DFT results

- KHF2 [R-3m, No. 166]: r2SCAN+rVV10+SOC volume 16.7 Å³ per atom; vs experiment: KHF2 (I4/mcm): volume = 13.68 Å³/atom (diffraction)
- PtCuAl4 [R-3m]: DFT-r2SCAN volume 16.5 Å³ per atom